We ran HSE06 on tetragonal iron trigallide (FeGa3) (space group P42/mnm, no. 136) and found that its calculated smallest direct band-gap energy Eg,dir is 1.54 eV and its calculated band gap with SOC is 0.96 eV.
When tetragonal Ag4O3 (space group I41/amd, no. 141) is calculated with r2SCAN, the ΔEf is -0.14 eV atom⁻¹.
We ran Boltzmann equation in r2SCAN on BaCaGe (space group Pnma) and found that its relative coherence contribution to the lattice thermal conductivity at 300 K (r2SCAN) is 7.50 %, its r2SCAN Boltzmann-transport lattice thermal conductivity anisotropy (highest/lowest direction) at 300 K is 1.21, its lattice thermal conductivity along the least conductive direction at 300 K (BTE, r2SCAN) is 1.23 W/m-K, its r2SCAN average phonon linewidth-to-frequency ratio at 300 K is 2.3 % and its κl,avg (300 K, phonon BTE, r2SCAN) is 1.35 W/m-K.
We ran r2SCAN on the (100) surface plane of tetragonal Fe7Ga (space group I4/mmm, no. 139) and found that its γ_surf is 2.33 J/m^2.
When rhombohedral Bi4Te3S3 (space group R3m, no. 160) is calculated with r2SCAN, the r2SCAN electron-phonon coupling constant λ at a doping of 0.05 electrons per atom is 0.48, the r2SCAN logarithmically averaged phonon energy ħω_log with 0.05 added electrons per atom is 6.8 meV, the Tc (anisotropic, r2SCAN, 0.05 e⁻/atom doping) is 0.7 K and the r2SCAN superconducting transition temperature at a doping of 0.05 electrons per atom is 0.6 K.
When tetragonal PbBiS2F (space group P4/nmm, no. 129) is calculated with optB86b-vdW, the ρ is 7.30 g/cc and the formation energy with respect to competing phases is 12 meV/atom.
When tetragonal Be5Te3Se2 (space group I-4m2, no. 119) is calculated with r2SCAN, the V/N is 20.5 Å³ per atom.
When rhombohedral BiZnO3 (space group R3, no. 146) is calculated with AMSET without the carriers' screening of phonons (r2SCAN's bands fitted to HSE06's, with spin-orbit coupling), the μh (AMSET, 600 K) is 1 cm²/Vs, the maximum p-type power factor at 600 K from AMSET is 3.3 μW/(cm K²), the p-type Seebeck coefficient S (10¹⁹ cm⁻³, 600 K, AMSET) is 532 μV/K, the maximum p-type thermoelectric figure of merit at 600 K (assumed κL) is 0.19, the AMSET-calculated p-type mobility at 600 K along the axis with the second-highest mobility is 1 cm²/Vs and the intrinsic hole–polar-phonon scattering rate at 600 K is 495.8 per ps.
We ran r2SCAN on hexagonal CoRu7 (space group P-6m2, no. 187) and found that its magnetic moment is 0.00 μ_B/atom.
When ZrMn6GaSn5 (space group P-6m2) is calculated with r2SCAN, the bulk elastic modulus is 70 GPa.
We ran Meep, on r2SCAN on orthorhombic Ba6Cd2Zn (space group Fmmm, no. 69) and found that its 248 nm extinction ratio as a wire-grid polarizer is 7.4 dB and its transmittance of the wire-grid polariser at a wavelength of 248 nm is 31 %.
We ran r2SCAN on C15 TiCr2 and found that its V/N is 13.2 Å³ per atom. Experiment gives TiCr2 (P63/mmc) a volume of 14.05 Å³/atom (diffraction).